zinc-blende CdTe [F-43m] | SevenNet-l3i5 (machine-learned potential) | Hill shear modulus: 11.59 GPa | Young's modulus E in the Hill approximation: 31.38 GPa | single-crystal elastic constant C11: 44.73 GPa | single-crystal elastic constant C12: 31.13 GPa | single-crystal elastic constant C44: 16.58 GPa | Poisson's ratio (Hill): 0.353; vs measured: shear modulus = 13.9 GPa (polycrystal), Young's modulus = 37 GPa (zincblende), C11 = 53.3 GPa (zinc blende), C12 = 36.8 GPa (cubic, single crystal), C44 = 19.94 GPa (zincblende, 298 K), Poisson's ratio = 0.4
monoclinic Sc4InN5 [C2/m] | DFT-LDA (remark: doubtful: it includes the strain energy of another functional's geometry) | formation energy per atom: -2.08 eV/atom
trigonal CdIn2SnO6 [P-3m1], substitutional Hg impurity at the In site (Hg_In), 12.5% Hg-doped | r²SCAN+rVV10 (remark: doubtful: the run may have ended in a false, metastable or unconverged electronic or spin state) | cell spin magnetic moment: 0.000 μB | max. atomic spin moment m_s: 0.000 μB
rhombohedral BiSbSe2Te [R3m], 2D form, 1L | PBE+D3(BJ) | mean distance to the closest neighbouring atom: 2.896 angstrom | out-of-plane distance between the outermost atoms: 7.251 angstrom | unit cell dimension a: 4.135 angstrom
CuTlSe2 [I-42d], (110) surface, 4.1 Å film | CHGNet 0.3.0 (machine-learned potential) | surface formation energy: 0.15 J/m2
monoclinic MgZnO2 [C2/m] | AM05 | calculated minimum direct band gap: 2.504 eV; vs measured: MgZnO2 (alloy, P63mc): band gap = 4.5 eV (film)
orthorhombic Ta3ZrNb2Sn2 [Pmm2] | GGA-PBEsol | density of states N(E) averaged over approximately E_F ± 0.4 eV: 1.081 states/eV per atom | mixing energy relative to Ta3Nb3Sn2 and Ta3Zr3Sn2 in the Pmm2 structure: 19.76 meV per atom
WP2 [C2/m], (100) surface, 7.4 Å film | RPBE (remark: doubtful: it includes the strain energy of another functional's geometry) | surface formation energy: 1.35 J/m2
orthorhombic HfZrO4 [Pmmn], (010)-oriented surface, 7.2 Å thick film | GGA-PBE | VBM depth below vacuum: 5.94 eV
FeCoNi [P3m1] | EAM (force field) | single-crystal elastic constant C44: 41.44 GPa | Poisson's ratio (Hill): 0.373 | longitudinal wave speed c_L in a polycrystal: 4.958 km s⁻¹ | polycrystalline shear wave velocity: 2.234 km s⁻¹ | Debye temperature from elastic constants: 333.9 K; vs measured: FeCoNi (alloy, Fm-3m): Poisson's ratio = 0.34 (isotropic average from single-crystal sound velocities)
orthorhombic CuBiSCl2 [Cmcm], (100)-oriented surface, 8.0 Å thick film | PBEsol+D3 | electron affinity (EA): 4.48 eV
rhombohedral InAlPAs [R3m], (11-20)-oriented surface, 12.2 Å thick film | HSE06@PBE | calculated minimum direct band gap: 1.948 eV
fluorite CdF2, (111)-oriented surface, 19.0 Å thick film | GGA-PBEsol | VBM depth below vacuum: 8.21 eV; vs measured: CdF2 (Fm-3m): ionisation energy = 11.7 eV (photoemission threshold, Ar-sputtered and annealed surface, UPS)
hexagonal NbVN2 [P-6m2], substitutional Ta impurity at the Nb site (Ta_Nb), 11.1% Ta-doped | r²SCAN+rVV10 | density of states N(E) averaged over approximately E_F ± 0.4 eV: 0.178 states/eV per atom
tetragonal TiVO4 [I-4m2], (100)-oriented surface, 7.5 Å thick film | GGA-PBE | work function φ: 4.67 eV
InGaAl6As8 [P1] | GGA-PBEsol | atomic volume: 23.5 Å³/atom
SmSI-type HfNCl, 2D form, 1L | GGA-PBEsol | electron affinity (EA): 4.32 eV
stage-1 LiC6, (10-10)-oriented surface, 14.9 Å thick film | GGA-PBEsol | work function φ: 5.51 eV
tetragonal HfTiO4 [P-421m], substitutional Zr impurity at the Hf site (Zr_Hf), substitution level 1/4 | r²SCAN0 | calculated widest band gap in the vicinity of the Fermi level: 5.036 eV | calculated energy gap between occupied and unoccupied states: 5.036 eV; vs measured: HfTiO4 (orthorhombic, Pbcn): optical gap = 3.42 eV (film, annealed, indirect allowed transition, XPS Hf:Ti 0.38:0.62, optical absorption)
trigonal TaMoN2 [P-3m1], (10-10)-oriented surface, 9.9 Å thick film | DFT-LDA | density of states N(E) averaged over approximately E_F ± 0.2 eV: 0.395 states/eV per atom
trigonal ScInN2 [P3m1] | r²SCAN+D3(BJ)-ATM | bulk modulus B_0: 145 GPa
rhombohedral BiSbSe3 [R3m], 2D form, 3-layer stack | PBEsol+D3(BJ) (remark: doubtful) | VBM depth below vacuum: 5.34 eV
cubic CdO [F-43m] | GGA-PBEsol | unit cell dimension a: 5.048 angstrom | theoretical density: 6.631 g/cm^3 | mean distance to the closest neighbouring atom: 2.186 angstrom | min. internuclear distance: 2.186 angstrom; vs measured: CdO (cubic, Fm-3m): density = 8150 kg/m³ (298 K)
monoclinic Mg2ZnCl6 [C2/m], 2D form, 1L | PBE+D3(BJ) | calculated bandgap energy: 5.07 eV
monoclinic Au3CuSn4 [C2/m] | GGA-PBEsol | min. internuclear distance: 2.594 angstrom
GaSe, sheet | r2SCAN meta-GGA | VBM depth below vacuum: 6.04 eV
trigonal Mg3ICl5 [P31m], 2D form, 2-layer stack | rev-vdW-DF2 | electron affinity (EA): 2.61 eV
Hf2Sn2Te3SSe4, sheet | GGA-PBEsol | density of states N(E) averaged over approximately E_F ± 0.4 eV: 0.299 states/eV per atom
rhombohedral InCu3O2 [R-3m] | GGA-PBEsol | unit cell dimension a: 5.746 angstrom | unit-cell parameter c: 9.724 angstrom
rutile-type CaBr2 [P42/mnm], (001) surface, 8.8 Å film | r2SCAN meta-GGA | VBM depth below vacuum: 6.93 eV
monoclinic Ge3Si3N8 [C2], substitutional Ga impurity at the Si site (Ga_Si) (site 1 of 2), substitution level 1/6 | GGA-PBEsol | energy of substitution: 2.82 eV
trigonal ScSn2SbSe5 [P3m1] | rVV10 | single-crystal elastic constant C44: 24.13 GPa | highest Γ-point phonon frequency of the simulation cell: 233.6 1/cm | Poisson's ratio (Hill): 0.276